Computed values

[PET-MAD-S 1.6 (machine-learned potential)] Zr3Cd2O8 (No. 12), (010)-plane biaxial strain: +1.5%: cell volume per atom = 14.4 Å³/atom
[GGA-PBEsol] Bi3SbV4O16 (No. 3), (100)-plane biaxial strain: +1.6%: cell volume per atom = 13.3 Å³/atom
[PET-OMat-S (machine-learned potential)] TlSe-type In0.5Ga0.5Se, (001)-plane biaxial strain: +3.6%: cell volume per atom = 28.5 Å³/atom
[PET-OMAD-S+D3(BJ) (machine-learned potential)] CF5NS2 (No. 2), under 1.5 GPa pressure: cell volume per atom = 13.4 Å³/atom [observed: CF5NS2 (P-1) at ambient pressure: volume = 15.72 Å³/atom (diffraction)]
[r²SCAN] ordered Ta0.75Nb0.25N (No. 44), (010)-plane biaxial strain: +1%: cell volume per atom = 11.0 Å³/atom
[WC] RuNbGe (No. 187): cell volume per atom = 15.3 Å³/atom
[r2SCAN+D3(BJ)-ATM] AgSbS16F6 (No. 15): cell volume per atom = 21.6 Å³/atom [observed: volume = 21.92 Å³/atom (diffraction)]
[r²SCAN] Sc3As2Se (No. 194), uniaxial [0001] strain of +1.5%: cell volume per atom = 20.8 Å³/atom
[r²SCAN] Zn6TeS5 (P31m): cell volume per atom = 20.9 Å³/atom
[GGA-PBEsol] Pd12Hf2TiSc (No. 139): cell volume per atom = 15.1 Å³/atom
[vdW-DF3-opt2] BiAu2Se (No. 166): cell volume per atom = 22.9 Å³/atom
[r²SCAN] brannerite-type zinc metavanadate (No. 12), (010)-plane biaxial strain: +3%: cell volume per atom = 11.4 Å³/atom [observed: unstrained ZnV2O6 (C2): volume = 11.07 Å³/atom (diffraction)]
[PET-OMat-S (machine-learned potential)] ordered Cd0.75Hg0.25S0.5Se0.5 (No. 160), (11-20)-plane biaxial strain: +0.8%: cell volume per atom = 28.4 Å³/atom
[r²SCAN] Ga2Zn3Se6 (No. 146), (10-10)-plane biaxial strain: +1%: cell volume per atom = 24.3 Å³/atom
[GGA-PBEsol] hafnium germanate (No. 65): cell volume per atom = 10.9 Å³/atom [observed: HfGeO4 (I41/a): volume = 10.34 Å³/atom (diffraction)]
[PET-OMat-S (machine-learned potential)] TiMo2Cu (P4mm): cell volume per atom = 15.0 Å³/atom